Calculated properties

anatase-type ZrO2 (I41/amd, tetragonal), (001)-oriented surface, 13.3 Å film
functional: DFT-PBE
calculated lowest direct bandgap: 3.284 eV
measured: bulk ZrO2 (monoclinic, P21/c): smallest direct gap = 5.3 eV (electron energy loss spectroscopy)

Mo3CrN4 (P-6m2, hexagonal), (11-20)-oriented surface, 7.0 Å film
functional: DFT-PBE
remark: doubtful
specific surface energy: 2.2 J m-2

W3Ru3AlSi2 (P-62m)
functional: PET-OMat-S (machine-learned potential)
second-order elastic constant C44: 91.17 GPa
Γ-point frequency of the computational cell's topmost phonon branch: 437.7 cm⁻¹

ZrTiN (Cmmm), (100) surface, 3.5 Å film
functional: r2SCAN+SOC
remark: doubtful: it includes the strain energy of another functional's geometry
specific surface energy: 2.1 J m-2

ReSTe (F-43m, cubic)
functional: DFT-PBEsol
ΔH_f: -0.4 eV/atom

Fe2CoNi5 (Pmmm, orthorhombic), neutral Fe_Co, 32-atom cell, from the pure elements
functional: PET-OMat-S (machine-learned potential)
energy of formation: 0.1 eV

trigonal Se
functional: revPBE+D3(BJ)
hole effective mass (harmonic mean over directions): 0.195 m0
measured: hole mass = 1.4 m_e (trigonal, density-of-states)

FeCoNi (P3m1, trigonal), (11-20)-oriented surface, 6.2 Å film
functional: DFT-r2SCAN
E_vac − E_F: 4.2 eV

FeB-type LaSi, (010)-oriented surface, 7.9 Å film
functional: DFT-r2SCAN
specific surface energy: 0.9 J m-2

Fe2SeTe (P-6m2, hexagonal)
functional: BLYP
average DOS within approximately ±0.2 eV of the Fermi level: 0.978 states/eV per atom
spin polarization around the Fermi energy: -15.89 %
largest local spin magnetic moment μ_spin: 1.584 μB

Al2Co (P-3m1, trigonal)
functional: DFT-r2SCAN
magnetic moment per atom: 0.3 Bohr magnetons per atom

InAlP2 (P3m1, trigonal), (11-20)-oriented surface, 8.0 Å film
functional: PET-OMAD-S (machine-learned potential)
specific surface energy: 0.7 J m-2